How well do first-principles methods describe cubic Ni3B7O13I boracite?

Static dielectric constant
- calculated, r²SCAN+U and HSE06: 23.5
- lab: 14 (boracite, along a, 260 K)

Volume
- calculated, r²SCAN+U: 9.12 Å³/atom
- lab: 9.08 Å³/atom (diffraction)
- lab: 9.04 Å³/atom (diffraction)